First-principles data

compound; space group; case; theory; remark; result; lab value
Al3B3N5As; P3m1; on the lattice of Al3B3N5P; TPSS; -; mean density of states in a window of roughly ±0.4 eV centred on EF 0.199 states/eV per atom; -
HfZrGe4Si2O16; No. 12; (001) plane strained biaxially by -1.5%; PBEsol; -; "E(ε) − E(0) 5.307 meV atom⁻¹; mean biaxial stress (tension positive) -5.537 GPa"; -
EuPtCu12; No. 226; -; PBE+U; -; max. atomic spin moment ms 6.710 μ_B; -
WS3; P6/mmm; -; GFN1-xTB (tight binding); -; volume 27.6 Å³ per atom; -
HgIn2S4 thiospinel; -; -; HSE06; -; calculated lowest direct bandgap 1.821 eV; smallest direct gap = 1.75 eV (optical reflection)
TiSi5N8; No. 82; under 3 GPa pressure; GFN1-xTB (tight binding); doubtful; direction-averaged hole mass mh (harmonic mean) 2.740 m0; -
VNbO4; No. 109; non-spin-polarized; PBEsol; -; "a-axis lattice constant 6.643 Å; unit-cell edge length c 5.765 Å; ρ_calc 5.426 g/cm^3; ⟨dNN⟩ 1.948 Å"; -
BiSb3Se4Te2; -; sheet, -1.6% biaxial strain in its plane; PBEsol; -; E_vac − E_CBM 4.70 eV; -
Sr2HfSnO6; No. 87; -; PBEsol; -; E_f -2.94 eV atom⁻¹; -
wurtzite MgTe; -; (0001) plane strained biaxially by -1%; r2SCAN; -; "direction-averaged hole mass mh (harmonic mean) 0.541 m0; E(ε) − E(0) 1.472 meV atom⁻¹; mean biaxial stress (tension positive) -0.688 GPa"; -
ferroelectric orthorhombic HfO2; -; -; SevenNet-0 (machine-learned potential); -; volume 11.2 Å³ per atom; HfO2 (P21/c): volume = 11.53 Å³/atom (diffraction)
V2MoRu; Fm-3m; -; PBEsol; -; volume 13.5 Å³ per atom; -